First-principles data

- LiMnO4 (lithium permanganate) (Cmcm, orthorhombic): DFT (r2SCAN) cell volume per atom 11.9 Å3/atom; vs lab value: volume 12.27 Å³/atom (diffraction)
- Na5AuSe12 (P2_1, monoclinic): hybrid DFT (HSE06) theoretical Eg 1.53 eV
- PbIn2S4 (Pnma, orthorhombic): r2SCAN, averaged at 300 K direction-averaged hole mass 1.82 m_e
- BSCl (P2_1/c, monoclinic): r2SCAN+rVV10 net magnetic moment μ 0.00 μ_B/atom
- Zr4BSe3 (R3m, rhombohedral): DFT (r2SCAN) cell volume per atom 18.9 Å3/atom
- La2ZnO4 (Cmce, orthorhombic): r2SCAN, of the electrons alone, at long wavelengths RI 2.169, birefringence Δn 0.128
- CuP2 (copper diphosphide) (P2_1/c, monoclinic): DFT (r2SCAN) cell volume per atom 16.0 Å3/atom; vs lab value: volume 16.14 Å³/atom (diffraction)
- ThRhSb (F-43m, cubic), temperature: 300: Boltzmann equation in PET-OMat, on a structure that the potential relaxed and DFT didn't coherence (tunnelling) conductivity normalised to total κL at room temperature (BTE, MLIP force constants) 3 %, proportion of heat-carrying phonon scattering due to 4-phonon interactions at room temperature (Peierls-Boltzmann equation, machine-learning force field) 11 %, phonon mean-free-path at a normalised accumulated thermal conductivity of 0.5 at room temperature (Peierls–Boltzmann equation, ML interatomic potential) 19.7 nm
- PbPdSi(P2O7)2 (P2_1/m, monoclinic): DD-r2SCANH with spin-orbit coupling offset of the lowest direct gap above the band gap computed with DD-r²SCANH 0.20 eV
- MgIrSn (F-43m, cubic), wavelength: 633, thickness: 10: DFT (PBEsol) lowest plasma energy ħω_p over all polarisations 6.53 eV, intermediate-to-maximum principal plasma frequency ratio 1, reflectivity R(λ = 633 nm) 62 %, −Re(ε)/Im(ε) at a wavelength of 633 nm 0.62, L* 81, red–green coordinate a* 2
- LaAu3Al2 (P6/mmm): DFT (r2SCAN) maximum phonon frequency ω_max at the Gamma point (no NAC) 312 cm⁻¹, frequency of the lowest-lying optical mode -22 cm⁻¹
- Th2AsPo5 (Amm2, orthorhombic): r2SCAN+rVV10 enthalpy of formation -0.81 eV per atom